{"formula": "Li2Fe2Mo3O12", "sg": "Pbcn", "xc": "r²SCAN+U", "volume [Å³/atom]": 15.1, "expt.": "volume 15.06 Å³/atom (diffraction)"}
{"formula": "AuCFeY2", "sg": "#123", "xc": "r2SCAN meta-GGA", "nearest neighbours (Fe–C) [Å]": 1.87, "nearest neighbours (Y–C) [Å]": 2.49, "nearest neighbours (Y–Au) [Å]": 3.11}
{"formula": "Ag2F6Pd", "sg": "#162", "xc": "r2SCAN meta-GGA", "r2SCAN gap without the coupling [eV]": 1.25}
{"formula": "Ca2ZnP2", "sg": "P21/c", "xc": "r2SCAN meta-GGA", "distance to the next valence band [eV]": 0.00}
{"formula": "BaMgF4", "sg": "Cmcm", "xc": "r2SCAN meta-GGA", "electron density of states mass [m_e]": 0.51, "effective density of conduction states at 300 K [per cm³]": 9.3e+18, "distance to the next conduction band [eV]": 0.99, "hole mass [m_e]": 8.1, "hole density of states mass [m_e]": 18, "effective density of valence states at 300 K [per cm³]": 1.9e+21}
{"formula": "ZrS3", "sg": "Cmcm", "xc": "r²SCAN+rVV10", "remark": "elastically unstable", "density [g/cm³]": 3.65, "expt.": "ZrS3 (monoclinic, P21/m): density 3.66 g/cm³ (298 K)"}
{"formula": "U2N2S", "sg": "P-3m1", "xc": "r2SCAN meta-GGA", "interband ε2 (0.5 eV)": 20, "interband ε2 (0.75 eV)": 15, "interband ε2 (1 eV)": 13, "interband ε2 (1.25 eV)": 9.2, "interband ε2 (1.5 eV)": 6.6, "interband ε2 (2 eV)": 7.0}
{"formula": "YSc2N", "sg": "R-3m", "xc": "r2SCAN meta-GGA", "remark": "metallic, and in good metals electrons carry most of the heat", "electronic thermal conductivity by Wiedemann Franz at 300 K (PBEsol) [W/(m K)]": 5.4, "bulk over shear modulus": 2.11, "longitudinal sound speed [km/s]": 5.58, "transverse sound speed [km/s]": 3.01, "mean sound speed [km/s]": 3.36, "Debye temperature [K]": 369, "minimum lattice thermal conductivity [W/(m K)]": 0.88}
{"formula": "Pb3Se4Sr", "sg": "#139", "xc": "r²SCAN+rVV10", "formation energy [eV/atom]": -1.10}
{"formula": "Ba2PdSn2", "sg": "#12", "xc": "r2SCAN meta-GGA", "mean interband ε2 from 800 to 2500 nm": 17}
{"formula": "K2HgPt(CN)6·2H2O", "sg": "#14", "xc": "r²SCAN+rVV10", "quadrupole coupling size (O) [MHz]": 8.99, "highest NQR line (O) [MHz]": 2.45}
{"formula": "CNSnY3", "sg": "#164", "case": "119Sn Mössbauer spectroscopy", "xc": "r2SCAN meta-GGA", "isomer shift against CaSnO3 or SnO2 (Sn) [mm/s]": 2.28, "quadrupole splitting (Sn) [mm/s]": 3.35, "field gradient Vzz (Sn) [×10²¹ V/m²]": -40.4, "field gradient's asymmetry (Sn)": 0.00}